{"compound": "In5AlP4As2", "space_group": "#8", "system": "ε_biax = +1% in the (001) plane", "method": "PBE+D3(BJ)", "hole mass (harmonic mean over directions) [m_e]": 0.108}
{"compound": "CsCl-type RuAl", "system": "ε_biax = +1% in the (111) plane", "method": "r2SCAN", "volume [Å³ per atom]": 13, "experimental value": "unstrained RuAl (Pm-3m): volume 13.39 Å³/atom (diffraction)"}
{"compound": "In5ScN6", "space_group": "#157", "method": "SCAN", "mean electron mass [electron masses]": 0.14}
{"compound": "Ge2PBr", "system": "2D form, both in-plane lattice constants changed by -2.4%", "method": "LDA", "ionization potential [eV]": 5.8}
{"compound": "Ba2TiPbO6", "space_group": "P4mm", "method": "r2SCAN", "mean electron mass [electron masses]": 0.42}
{"compound": "Sr2HfTiO6", "space_group": "#12", "method": "r2SCAN", "remark": "doubtful", "mean electron mass [electron masses]": 0.78}
{"compound": "NaScF4", "space_group": "#174", "system": "ε_biax = +2% in the (11-20) plane", "method": "PET-OMat-S (machine-learned potential)", "volume [Å³ per atom]": 11, "experimental value": "unstrained NaScF4 (P31): volume 12.50 Å³/atom (293 K, diffraction)"}
{"compound": "ordered Si0.5Ge0.5", "space_group": "#119", "method": "PW91", "elastic Debye temperature [K]": 442.8}
{"compound": "CuZn3SbO6", "space_group": "#167", "method": "MACE-MPA-0 (machine-learned potential)", "remark": "without LO-TO splitting", "top optical phonon [cm⁻¹]": 710}
{"compound": "ordered Ge0.5Si0.5O2", "space_group": "#65", "method": "HSE03", "calculated smallest direct gap [eV]": 4.807}
{"compound": "Na2ZnNbO4", "space_group": "#187", "method": "PBE", "energy of formation [eV per atom]": -1.8}
{"compound": "Cd3ZnTe2Se2", "space_group": "#35", "system": "uniaxial strain ε = +1.5% along [010]", "method": "B3LYP", "calculated smallest direct gap [eV]": 1.865}
{"compound": "LaNi3B2", "space_group": "#191", "system": "same cell size and shape as LaRh3B2", "method": "PBEsol", "net moment [μB per atom]": 0.0}
{"compound": "Bi2InGaO6", "space_group": "#187", "method": "PET-MAD-S 1.6 (machine-learned potential)", "volume [Å³ per atom]": 14}
{"compound": "Au2Ga", "space_group": "#194", "method": "MACE-MPA-0 (machine-learned potential)", "energy of formation [eV per atom]": -0.1}
{"compound": "zincblende InSb", "space_group": "#216", "system": "uniaxial strain ε = +1% along [111]", "method": "r2SCAN", "lowest optical phonon at the zone centre (negative if imaginary) [cm⁻¹]": 171.0}
{"compound": "Ge3SiO8", "space_group": "C2/m", "system": "-2.4% uniaxial strain along [001], other dimensions held", "method": "r2SCAN", "hole mass (harmonic mean over directions) [m_e]": 1.288, "energy relative to the unstrained cell [meV/atom]": 6.566, "uniaxial stress, positive in tension [GPa]": -9.112}
{"compound": "CaOsO2Se", "space_group": "P4/mmm", "system": "at 3 GPa", "method": "PBE", "lattice constant a [Å]": 3.880, "lattice constant c [Å]": 5.440, "density [g/cm³]": 6.922, "mean distance to the nearest neighbour [Å]": 2.256, "shortest distance from Ca to its first shell of neighbours [Å]": 2.743, "longest distance from Ca to its first shell of neighbours [Å]": 2.743}
{"compound": "TaReS2Se2", "space_group": "P3m1", "method": "LDA", "energy of formation [eV per atom]": -0.7}
{"compound": "HfGeO4", "space_group": "P21212", "method": "MACE-MPA-0+D3(BJ) (machine-learned potential)", "remark": "without LO-TO splitting", "top optical phonon [cm⁻¹]": 756}
{"compound": "Al3PAs2", "space_group": "#119", "system": "same cell size and shape as Ga3PAs2", "method": "GFN1-xTB (tight binding)", "bulk modulus [GPa]": 41}
{"compound": "InAl5", "space_group": "#12", "method": "PBEsol", "volume [Å³ per atom]": 18}
{"compound": "MoSe2", "system": "2D form, both in-plane lattice constants changed by +0.75%", "method": "MS2", "ionization potential [eV]": 5.5}
{"compound": "VMoGeSi3", "space_group": "#38", "method": "r2SCAN", "volume [Å³ per atom]": 13}
{"compound": "Hg6S3Se2Te", "space_group": "Cm", "method": "PBEsol", "density [g/cm³]": 7.823, "mean distance to the nearest neighbour [Å]": 2.589, "lattice constant a [Å]": 15.87, "lattice constant b [Å]": 4.296, "lattice constant c [Å]": 10.24, "β of the conventional cell [°]": 105.4}
{"compound": "CuAu-I ordered In0.5Ga0.5As", "space_group": "#115", "method": "revTPSS", "volume [Å³ per atom]": 26}
{"compound": "Cu2InAlO4", "space_group": "#164", "method": "LDA+U", "volume [Å³ per atom]": 11}
{"compound": "CdSr3F8", "space_group": "C2/m", "method": "PET-MAD-S 1.6 (machine-learned potential)", "volume [Å³ per atom]": 15}
{"compound": "TiVO4", "space_group": "#14", "system": "ε_biax = -1.5% in the (001) plane", "method": "LDA", "net moment [μB per atom]": 0.2}
{"compound": "MnP2GeTe6", "system": "2D form", "method": "LDA", "density of states within about 0.2 eV of the Fermi level [states/eV per atom]": 0.680, "largest spin moment on one atom [μB]": 0.000}
{"compound": "MgCu3S2Se2", "space_group": "P3m1", "method": "PET-MAD-S 1.6 (machine-learned potential)", "lowest optical phonon at the zone centre (negative if imaginary) [cm⁻¹]": 43.31}
{"compound": "ScTi3C4", "space_group": "Cmmm", "system": "+3% biaxial strain in the (010) plane", "method": "PBEsol", "density of states within about 0.2 eV of the Fermi level [states/eV per atom]": 0.275, "energy relative to the unstrained cell [meV/atom]": 28.38, "mean in-plane stress, positive in tension [GPa]": 13.82}